First-principles data

## PtSeTe (space group P3m1, No. 156), (112̄0) surface plane, 7.8 Å film
PBE results
DOS within ~0.2 eV of E_F: 0.647 states/eV per atom

## PdNiGe (space group P4/nmm, No. 129), (001) surface plane, 18.9 Å film
PBEsol results
DOS within ~0.2 eV of E_F: 0.183 states/eV per atom

## TiMo₆ (space group C2/m, No. 12), (110) surface plane, 8.6 Å film
r2SCAN results
DOS within ~0.2 eV of E_F: 0.864 states/eV per atom

## TaNbN (space group P3m1, No. 156), (112̄0) surface plane, 7.7 Å film
PBE results
DOS within ~0.2 eV of E_F: 0.615 states/eV per atom

## CrP (space group P63/mmc), (11-20) surface, 7.6 Å film
PBE results
remark: doubtful
DOS within ~0.2 eV of E_F: 0.816 states/eV per atom

## SnGe (space group F4̄3m, No. 216)
LDA results
remark: doubtful
DOS within ~0.2 eV of E_F: 0.073 states/eV per atom

## CaCoNiP₂ (space group I4̄m2, No. 119), (100) surface plane, 5.7 Å film
PBEsol results
DOS within ~0.2 eV of E_F: 0.709 states/eV per atom
maximum local spin moment: 0.003 μB

## CoAuSi₂ (space group Pmn2₁, No. 31), (010) surface plane, 11.0 Å film
PBE results
DOS within ~0.2 eV of E_F: 0.354 states/eV per atom

## WMoSi4 (space group C2/m), (100) surface, 3.9 Å film
PBE results
DOS within ~0.2 eV of E_F: 1.082 states/eV per atom

## AlGaP₂ (space group Pmmn, No. 59), (001) surface plane, 21.6 Å film
LDA results
DOS within ~0.2 eV of E_F: 0.396 states/eV per atom

## Nb₂W₃Mo₂ (space group C2/m, No. 12)
r2SCAN results
DOS within ~0.2 eV of E_F: 0.424 states/eV per atom

## Mn₃Sn (space group P6₃/mmc, No. 194), (0001) surface plane, 6.4 Å film
PBEsol results
DOS within ~0.2 eV of E_F: 1.319 states/eV per atom
spin polarization ratio near the Fermi energy: -2.22 %
maximum local spin moment: 2.268 μB

## 3R-calcium disilicide (space group R3̄m, No. 166), (112̄0) surface plane, 5.7 Å film
WC results
DOS within ~0.2 eV of E_F: 0.459 states/eV per atom

## Fe₂CoAu (space group Pmmm, No. 47), (110) surface plane, 8.5 Å film
PBEsol results
DOS within ~0.2 eV of E_F: 0.967 states/eV per atom
spin polarization ratio near the Fermi energy: -67.78 %
maximum local spin moment: 2.738 μB

## HfZr (space group P6̄m2, No. 187), (112̄0) surface plane, 6.4 Å film
PBEsol results
remark: doubtful
DOS within ~0.2 eV of E_F: 1.128 states/eV per atom

## TiIrO₄ (space group I4̄m2, No. 119), (100) surface plane, 3.9 Å film
vdW-DF2 results
DOS within ~0.2 eV of E_F: 0.500 states/eV per atom

## ThRu₂Ge₂ (space group I4/mmm, No. 139), (100) surface plane, 8.5 Å film
PBEsol results
DOS within ~0.2 eV of E_F: 0.739 states/eV per atom

## L12 Ag₃Au, (111) surface plane, 9.4 Å film
PBE results
remark: doubtful
DOS within ~0.2 eV of E_F: 0.198 states/eV per atom

## TiNbC₂ (space group R3̄m, No. 166), (101̄0) surface plane, 3.6 Å film
PBEsol results
DOS within ~0.2 eV of E_F: 0.385 states/eV per atom

## tungsten silicide, (001)-cut slab, about 12 Å thick
r2SCAN results
DOS within ~0.2 eV of E_F: 0.374 states/eV per atom

## Ta₃CN₂ (space group Amm2, No. 38), (010) surface plane, 4.6 Å film
PBE results
DOS within ~0.2 eV of E_F: 1.060 states/eV per atom

## NiCo₂SiGe (space group P3m1, No. 156), (112̄0) surface plane, 5.7 Å film
PBEsol results
DOS within ~0.2 eV of E_F: 1.010 states/eV per atom

## cobalt metal (space group Fm3̄m, No. 225)
AM05 results
DOS within ~0.2 eV of E_F: 1.162 states/eV per atom
mean Fermi velocity ⟨v_F⟩: 3.691 10⁵ m/s
spin polarization ratio near the Fermi energy: -74.10 %
maximum local spin moment: 1.604 μB
measured: Co (cubic close-packed (fcc), nanocrystalline, Fm-3m): ordered moment 1.8 μB (film, 21.6 nm, for Co, 300 K, SQUID magnetometry)

## beta-manganese monoboride, (001) surface plane, 6.2 Å film
r2SCAN results
DOS within ~0.2 eV of E_F: 0.498 states/eV per atom
spin polarization ratio near the Fermi energy: -37.02 %
maximum local spin moment: 3.375 μB

## Hf₂CN (space group C2/m, No. 12), (010) surface plane, 6.5 Å film
r2SCAN results
remark: doubtful
DOS within ~0.2 eV of E_F: 0.541 states/eV per atom

## bcc elemental chromium
r2SCAN results
DOS within ~0.2 eV of E_F: 0.610 states/eV per atom
mean Fermi velocity ⟨v_F⟩: 5.758 10⁵ m/s

## Cu₂TlTe₂ (space group I4/mmm, No. 139), (101) surface plane, 3.9 Å film
PBE results
DOS within ~0.2 eV of E_F: 0.288 states/eV per atom

## CSi₃ (space group R3m, No. 160), (112̄0) surface plane, 5.1 Å film
PBE+D3 results
DOS within ~0.2 eV of E_F: 0.386 states/eV per atom

## MoRu₃ (space group P6₃/mmc, No. 194), (0001) surface plane, 6.5 Å film
PBEsol results
DOS within ~0.2 eV of E_F: 1.061 states/eV per atom

## NbMoAs₂ (space group P2₁/m, No. 11), (010) surface plane, 3.5 Å film
PBE results
DOS within ~0.2 eV of E_F: 1.287 states/eV per atom

## fcc scandium(II) hydride, (110) surface plane, 8.4 Å film
r2SCAN results
DOS within ~0.2 eV of E_F: 0.256 states/eV per atom

## Li3Al2, (10-11) film, about 11 Å thick ({411} on the underlying cubic axes), with Cd for the outermost Li
revPBE results
DOS within ~0.2 eV of E_F: 0.239 states/eV per atom